DFT results

At the r2SCAN+rVV10 level, Sc₃Ge₇ (No. 65) shows a calculated band gap of 0.00 eV.
At the r2SCAN+rVV10 level, RbLaAg₂Sb₂ (No. 164) shows a calculated band gap of 0.25 eV.
At the r2SCAN+rVV10 level, spinel CdGa₂O₄ shows a calculated band gap of 2.35 eV. As measured, CdGa2O4 (Fd-3m) has a band gap of 3.5 eV (powder, diffuse reflectance).
According to HSE06, Cs₄Mg₃Cl₁₀ (No. 139) has a calculated band gap of 5.84 eV.
At the r2SCAN+rVV10 level, In₂₄RuAs₇Te₂₄ (No. 8) shows a calculated band gap of 0.00 eV.
According to r2SCANh, Hg₁₂Cd₁₁BeO₂₄ (No. 12) has a calculated band gap of 1.81 eV.
At the HSE06 level, Bi15Mg32PO72 (P3) shows a calculated band gap of 2.62 eV.
At the HSE06 level, Sr₃Nb₂O₈ (No. 166) shows a calculated band gap of 5.82 eV.
At the HSE06 level, BaBeF4 (Pnma) shows a calculated band gap of 10.05 eV.
At the r2SCANh level, CaLa11In8Ga12O48 (F222) shows a calculated band gap of 0.31 eV.
At the r2SCAN level, Mg₂ZrO₄ (No. 74) shows a calculated band gap of 4.41 eV.
At the HSE06 level, BaMg₂F₆ (No. 123) shows a calculated band gap of 9.39 eV.
At the HSE06 level, ScMo₂O₆ (No. 14) shows a calculated band gap of 0.61 eV.
At the HSE06 level, SrZn4O5 (P63mc) shows a calculated band gap of 2.35 eV.
According to HSE06, K₃NaSn₃Se₈ (No. 125) has a calculated band gap of 2.43 eV. As measured, K3NaSn3Se8 (tetragonal) has a band gap of 2.2 eV.
According to r2SCAN+rVV10, Ba₂Sr₅B₄S₁₃ (No. 15) has a calculated band gap of 2.78 eV.
At the HSE06 level, 2H-WS₂ shows a calculated band gap of 1.60 eV. Measurements on it find a band gap of 1.4 eV (2H, bulk, indirect).
According to r2SCAN+rVV10, Na3Sr3GaAs4 (P63mc) has a calculated band gap of 0.75 eV.
According to r2SCANh, Sr₂₄W₇SeO₄₈ (No. 2) has a calculated band gap of 4.37 eV.
At the HSE06 level, half-Heusler TbNiSb (F-43m) (remark: 4f levels left out) shows a calculated band gap of 0.47 eV.
According to HSE06, PrCuAsO (No. 129) (remark: 4f levels left out) has a calculated band gap of 0.00 eV.
At the r2SCAN level, Zn₅TeSe₄ (No. 119) shows a calculated band gap of 1.58 eV.
According to r2SCAN, Hf₅TaN₃ (No. 12) has a calculated band gap of 0.00 eV.
According to HSE06, scheelite SrWO₄ (No. 88) has a calculated band gap of 6.18 eV.
According to G0W0 with spin-orbit coupling, MgTe2O5 (Pbcn) has a calculated band gap of 4.04 eV.
At the r2SCAN+rVV10 level, VIn₁₅Sb₈P₈ (No. 5) shows a calculated band gap of 0.89 eV.
According to HSE06, TlSr₈Cu₁₅O₁₆ (No. 12) has a calculated band gap of 2.49 eV.
At the an optimally tuned hybrid with spin-orbit coupling level, AgGaTeSe (I212121) shows a calculated band gap of 1.40 eV.
At the HSE06 level, Ag2GeTe2S (Cmc21) shows a calculated band gap of 0.64 eV.
According to HSE06, As2TeSe2 (P21/c) has a calculated band gap of 1.64 eV. As measured, As2TeSe2 (amorphous) has an optical gap of 1.0 eV (298 K, photon energy where absorption coefficient is about 8 cm-1, optical transmission).
According to HSE06, CsCuPdS₅ (No. 11) has a calculated band gap of 2.04 eV.
At the G0W0 from HSE06 with spin-orbit coupling level, Bi₂Ge₂S₅ (No. 164) (start: HSE06) shows a calculated band gap of 0.82 eV.